Simulation summary

tetragonal Tb₂Pd₂Sn (P4/mbm) by r2SCAN => stiffness coefficient c<sub>11</sub> 144 GPa, stiffness coefficient c<sub>12</sub> 70.2 GPa, stiffness coefficient c<sub>13</sub> 81.7 GPa, stiffness coefficient c<sub>33</sub> 121 GPa, stiffness coefficient c<sub>44</sub> 37.7 GPa, stiffness coefficient c<sub>66</sub> 38.3 GPa
hexagonal Ag<sub>2</sub>CaIn (P6<sub>3</sub>/mmc, No. 194) by r2SCAN => average partial charge on calcium by Bader partitioning 1.41 e, average partial charge on silver by Bader partitioning -0.69 e, average partial charge on indium by Bader partitioning -0.02 e
tetragonal CaGa<sub>2</sub>Ni<sub>2</sub> (P4/nmm, No. 129) by r2SCAN => volume-normalized absorption cross section of a small nanosphere in water (400–700 nm) 25 μm²/μm³, volume-normalized absorption cross section of a small nanosphere in water (700–1350 nm) 4.8 μm²/μm³
gehlenite Al<sub>2</sub>Ca<sub>2</sub>O<sub>7</sub>Si by r2SCAN => shear elastic modulus 58.5 GPa, Young's modulus E 150 GPa, Poisson ratio (ν) 0.28, density 3.07 g/cm³, inverse volume compressibility 111 GPa, A<sub>U</sub> 0.42; vs observed: density = 3.048 g/cm³ (tetragonal, 298 K); Al2Ca2O7Si (alloy, P-421m): bulk modulus = 106.1 GPa (synchrotron X-ray diffraction)